r2SCAN meta-GGA gives palladium substituting for copper (site 2 of 2) in ordered Ba₀.₅Sr₁.₅Cu (space group C2/m, #12) (1-in-12 replacement) a DOS near E_F (about ±0.4 eV) of 0.840 states/eV per atom.
DFT-LDA gives half-Heusler ScNiBi (110) (slab thickness = 6.5 Å) (remark: doubtful) a workfunction of 4.13 eV.
DFT (PBEsol) predicts that a (100) slab of SnTe₅ (tin telluride) (~11 Å thick, outermost Te replaced by Se) has a DOS near E_F (about ±0.2 eV) of 0.579 states/eV per atom.
HSE06 hybrid DFT predicts that Y substituting for La in orthorhombic LaGaO3 (space group Pnma) (25% Y) has a calculated widest band gap in the vicinity of the Fermi level of 5.448 eV and a calculated ε(lowest unoccupied) − ε(highest occupied) of 5.448 eV. In the lab, undoped LaGaO3 (Pnma) shows a band gap of 4.4 eV.
BEEF-vdW gives boron substituting for silicon in eulytine (bismuth orthosilicate) (1-in-6 replacement) a ΔE_sub of 3.77 eV.
r2SCAN meta-GGA gives Cl substituting for S (site 1 of 3) in a sheet of TaWS3Se (1 in 18) a ΔE_sub of -0.24 eV.
HSE06 hybrid DFT gives a neutral niobium-site vacancy (site 2 of 7) in ordered Ta₀.₁₈₇₅Nb₀.₈₁₂₅ (space group Amm2, #38) (supercell of 32 atoms, under tantalum-rich conditions) (remark: doubtful: it includes the strain energy of another functional's geometry) a defect formation energy of 2.81 eV.
M06-2X gives antimony substituting for bismuth (3-fold site) in CaBi₂TiO₆ (calcium bismuth titanium oxide) (space group R3, #146) (1-in-6 replacement) a calculated widest band gap in the vicinity of the Fermi level of 6.972 eV and a calculated ε(lowest unoccupied) − ε(highest occupied) of 6.972 eV.
HSE03 gives a (010)-oriented surface of Cs₂PdS₂ (cesium palladium sulfide) (space group Cmc2₁, #36) (slab thickness = 12.5 Å) a calculated VBM–CBM gap of 1.48 eV.
r2SCAN meta-GGA predicts that neutral interstitial lithium in CaSb₂O₄ (space group C2/m, #12) (28-atom simulation cell, with respect to the elemental phases) (remark: doubtful: it includes the strain energy of another functional's geometry) has a defect formation energy of -0.11 eV.
HISS predicts that Pd substituting for Ni (11-fold site) in YNi2Zn (space group Pmma) (12.5% Pd) has a DOS near E_F (about ±0.4 eV) of 0.465 states/eV per atom.
r2SCAN meta-GGA predicts that a neutral Se vacancy (site 1 of 2) in La5PSe4 (space group I4/mmm) (30-atom cell) has an average outward displacement of the defect's nearest neighbors of -0.009 Å and a largest displacement magnitude among host-lattice atoms of 0.044 Å.
r2SCAN meta-GGA predicts that Na₂LiCa₆N₃Se₃ (space group C2/m, #12) has an E_form of -1.30 eV atom⁻¹.
DFT (PBEsol) gives a neutral carbon-site vacancy in dizirconium carbide (Zr₂C) (space group P3̄m1, #164) (supercell of 27 atoms, under carbon-rich conditions) a defect formation energy of 2.60 eV.
HSE06 hybrid DFT gives a (100)-oriented surface of Sr₂NbO₄ (strontium niobium oxide) (space group I4/mmm, #139) (slab thickness = 10.0 Å) (remark: doubtful: it includes the strain energy of another functional's geometry) a specific surface energy of 0.93 J m⁻².
HSE06 hybrid DFT gives CaYO₂Cl (space group C2/m, #12) a unit-cell parameter a of 12.12 Å, a cell parameter along the b axis of 3.979 Å, a lattice parameter c of 7.951 Å, a ρ_calc of 3.437 g cm⁻³, an average nearest-neighbor distance of 2.327 Å and a β angle of the conventional unit cell of 98.17 degrees.
r2SCAN meta-GGA gives In₂AlGa₂P₃S₃ (space group Pmm2, #25) an average electron effective mass of 0.21 m_0.
HSE06 hybrid DFT gives PbSnSSe (010) (space group Cm, #8) (slab thickness = 8.5 Å) a specific surface energy of 0.26 J m⁻².
MACE-MPA-0 (machine-learned potential) gives Ru3PtCu2Al2 (space group Fmmm) a bulk modulus B of 212 GPa.
HSE06 hybrid DFT predicts that a neutral Y-on-Sn antisite in YPd5Sn (space group P4/mmm) (28-atom cell) has a DOS near E_F (about ±0.4 eV) of 0.203 states/eV per atom.
HISS gives a neutral Ti-on-W antisite in TiTaWMo (space group F-43m) (32-atom cell) a DOS near E_F (about ±0.4 eV) of 0.961 states/eV per atom.
HLE16 predicts that neutral interstitial copper in PbCdBr₂I₂ (space group C2/m, #12) (supercell of 36 atoms) has a calculated widest band gap in the vicinity of the Fermi level of 2.768 eV and a calculated ε(lowest unoccupied) − ε(highest occupied) of 0.000 eV.
MACE-MPA-0+D3(BJ) (machine-learned potential) gives neutral interstitial hydrogen in Rb₂H₂SeO₂Cl₄ (space group Cmc2₁, #36) (44-atom simulation cell, with respect to the elemental phases) a defect formation energy of -0.49 eV.
PET-OMAD-S (machine-learned potential) predicts that K₃Sb₂ (potassium antimonide) (space group C2/c, #15) (remark: without LO-TO splitting) has a highest Γ-point phonon frequency of 180 cm⁻¹.
DFT (PBEsol) predicts that Hf₃ScGe₄Sb₄ (space group I4mm, #107) (remark: doubtful) has a DOS near E_F (about ±0.4 eV) of 0.390 states/eV per atom.
HSE06 hybrid DFT gives a (110)-oriented surface of Co₃CuAl₂ intermetallic (space group P4mm, #99) (slab thickness = 7.9 Å) a magnetization M of 0.88 μ_B/atom.
DFT (PBEsol) gives a (001)-oriented surface of Ir₈Al intermetallic (space group I4/mmm, #139) (slab thickness = 7.7 Å) a specific surface energy of 3.06 J m⁻².
HSE06 hybrid DFT predicts that a neutral Nb-on-Sb antisite in Nb5GaSb2 (space group C2/c) (32-atom cell, from the pure elements) (remark: doubtful: it includes the strain energy of another functional's geometry) has a defect formation energy of 1.72 eV.
HSE06 hybrid DFT predicts that a (001) film of TiPSe (about 12 Å thick (on the ordered crystal's own axes)) has a calculated VBM–CBM gap of 0.00 eV.
HSE06 hybrid DFT gives GaSiP (space group Cm, #8) a calculated VBM–CBM gap of 1.65 eV.
DFT (PBEsol) gives HfNbMnCo intermetallic (space group F4̄3m, #216) a DOS near E_F (about ±0.2 eV) of 0.641 states/eV per atom, an average band velocity magnitude at E_F of 3.129 10⁵ m/s, a spin polarisation near the Fermi level of 48.05 %, a Hill shear modulus of 69.18 GPa, an E_Hill of 186.1 GPa and an elastic stiffness c11 of 320.2 GPa.
vdW-DF-cx gives a (100) film of TiPt5 (about 10 Å thick) a DOS near E_F (about ±0.2 eV) of 0.790 states/eV per atom.